{"compound": "Cs2PbSn2Te4", "space_group": "C2/m, monoclinic", "method": "DFT (LDA)", "computed largest gap near EF [eV]": 0.670, "computed ε(lowest unoccupied) − ε(highest occupied) [eV]": 0.670}
{"compound": "8H polytype of cadmium(II) iodide", "space_group": "P3m1, trigonal", "method": "DD-RSH-CAM", "computed largest gap near EF [eV]": 3.974, "computed ε(lowest unoccupied) − ε(highest occupied) [eV]": 3.974, "experiment": "CdI2 (phase not stated): band gap = 3.48 eV"}
{"compound": "kesterite copper zinc tin sulfide", "system": "substitutional Ca on the Sn site, 1 in every 4 substituted", "method": "hybrid DFT (HSE06)", "computed largest gap near EF [eV]": 1.211, "computed ε(lowest unoccupied) − ε(highest occupied) [eV]": 0.000}
{"compound": "MgCrP2O7", "space_group": "C2", "method": "DFT (r2SCAN)", "computed largest gap near EF [eV]": 1.609, "computed ε(lowest unoccupied) − ε(highest occupied) [eV]": 1.609}
{"compound": "CdCl2O2PbSr", "space_group": "Cm, monoclinic", "method": "hybrid DFT (HSE06)", "computed largest gap near EF [eV]": 4.037, "computed ε(lowest unoccupied) − ε(highest occupied) [eV]": 4.037}
{"compound": "perovskite zinc metagermanate", "space_group": "Pnma, orthorhombic", "system": "substitutional Se on the Zn site, 1 in every 8 substituted", "method": "evGW@r²SCAN", "remark": "doubtful", "computed largest gap near EF [eV]": 2.589}
{"compound": "HfO6RaSnSr", "space_group": "F-43m, cubic", "system": "substitutional Nb on the Hf site, 1 in every 4 substituted", "method": "hybrid DFT (HSE06)", "remark": "doubtful: the run may have ended in a false, metastable or unconverged electronic or spin state", "computed largest gap near EF [eV]": 3.563, "computed ε(lowest unoccupied) − ε(highest occupied) [eV]": 1.749}
{"compound": "ZnC4H2O4", "space_group": "C2/c", "system": "P substituting for C (next to 1 H), 12.5% P", "method": "MS1", "computed largest gap near EF [eV]": 1.371, "computed ε(lowest unoccupied) − ε(highest occupied) [eV]": 1.218}
{"compound": "AuBaGdSe3", "space_group": "Cmcm, orthorhombic", "system": "neutral Au vacancy, cell size N_atoms = 36", "method": "hybrid DFT (HSE06)", "remark": "doubtful: the k-mesh, or the interpolation on it, may be too coarse", "computed largest gap near EF [eV]": 1.815}
{"compound": "pentavanadium octasulfide", "space_group": "C2/m, monoclinic", "system": "substitutional Hf on the vanadium site (site 1 of 3), 1 in every 10 substituted", "method": "r²SCAN0", "computed largest gap near EF [eV]": 0.828, "computed ε(lowest unoccupied) − ε(highest occupied) [eV]": 0.828, "total spin magnetic moment of the cell [μB]": 17, "highest spin moment of any atom [μB]": 2.106}
{"compound": "Cs2Pt3S4", "space_group": "Fmmm", "system": "Te substituting for S, 1 in 16", "method": "DFT (PBEsol)", "computed largest gap near EF [eV]": 1.481, "computed ε(lowest unoccupied) − ε(highest occupied) [eV]": 1.481}
{"compound": "Sc2Zn3O6", "space_group": "R3m", "method": "HISS", "computed largest gap near EF [eV]": 4.633, "computed ε(lowest unoccupied) − ε(highest occupied) [eV]": 4.633}
{"compound": "beta-magnesium molybdate", "space_group": "C2/m, monoclinic", "method": "GW (G0W0@r²SCAN)", "computed largest gap near EF [eV]": 6.590, "computed ε(lowest unoccupied) − ε(highest occupied) [eV]": 6.590, "experiment": "band gap = 4.97 eV (single crystal, optical absorption edge)"}
{"compound": "InMg2N4P", "space_group": "Pmn2_1, orthorhombic", "system": "substitutional Ge on the In site, 1 in every 8 substituted", "method": "TM", "computed largest gap near EF [eV]": 1.479, "computed ε(lowest unoccupied) − ε(highest occupied) [eV]": 0.000}
{"compound": "In2N7Sc3Y2", "space_group": "R3m, rhombohedral", "system": "substitutional As on the N site (site 3 of 7), 1 in every 21 substituted", "method": "DSH", "computed largest gap near EF [eV]": 1.316, "computed ε(lowest unoccupied) − ε(highest occupied) [eV]": 1.316}
{"compound": "cubic perovskite rubidium trichloromanganate", "system": "neutral Mn vacancy, cell size N_atoms = 40", "method": "hybrid DFT (HSE06)", "computed largest gap near EF [eV]": 3.017, "total spin magnetic moment of the cell [μB]": 3, "highest spin moment of any atom [μB]": 4.488}
{"compound": "CrF4Sr", "space_group": "I4/mcm, tetragonal", "system": "substitutional Cl on the F site, 1 in every 16 substituted", "method": "DD-r²SCANH", "computed largest gap near EF [eV]": 6.660, "computed ε(lowest unoccupied) − ε(highest occupied) [eV]": 6.660, "total spin magnetic moment of the cell [μB]": 16, "highest spin moment of any atom [μB]": 3.367}
{"compound": "CrHO2", "space_group": "Cc, monoclinic", "method": "DSH", "computed largest gap near EF [eV]": 6.215, "computed ε(lowest unoccupied) − ε(highest occupied) [eV]": 6.215, "highest spin moment of any atom [μB]": 2.646, "experiment": "CrHO2 (phase not stated): optical gap = 3.0 eV (n-type inner layer of passive film on Cr, pH 8.5 buffer, photocurrent spectroscopy)"}
{"compound": "HfO8Pb5", "space_group": "P1, triclinic", "system": "dopant pair: middle", "method": "hybrid DFT (HSE06)", "remark": "doubtful: the cells may differ in a second way, such as a distortion that only some of them made, so their differences needn't come from the stated change", "computed largest gap near EF [eV]": 2.365, "computed ε(lowest unoccupied) − ε(highest occupied) [eV]": 2.365}
{"compound": "InGa6As7", "space_group": "I-4m2", "system": "neutral In-on-Ga antisite (site 3 of 3), 28-atom cell", "method": "hybrid DFT (HSE06)", "computed largest gap near EF [eV]": 1.142, "computed ε(lowest unoccupied) − ε(highest occupied) [eV]": 1.142}
{"compound": "Ge2SeTe", "system": "substitutional Li on the Ge site (3-fold site) in a sheet, 12.5% Li doping", "method": "hybrid DFT (HSE06)", "computed largest gap near EF [eV]": 0.693, "computed ε(lowest unoccupied) − ε(highest occupied) [eV]": 0.000}
{"compound": "LaTaO4", "space_group": "Cmc21", "system": "H substituting for O (site 3 of 4), 1 in 16", "method": "DFT (PBEsol)", "computed largest gap near EF [eV]": 2.988, "computed ε(lowest unoccupied) − ε(highest occupied) [eV]": 0.000}
{"compound": "LiVF6", "space_group": "C2/m", "system": "O substituting for F (site 2 of 2), 16.7% O", "method": "DFT (PBEsol)", "computed largest gap near EF [eV]": 1.267, "computed ε(lowest unoccupied) − ε(highest occupied) [eV]": 1.100}
{"compound": "Ga6InP7", "space_group": "P1, triclinic", "method": "hybrid DFT (HSE06)", "computed largest gap near EF [eV]": 2.295, "computed ε(lowest unoccupied) − ε(highest occupied) [eV]": 2.295}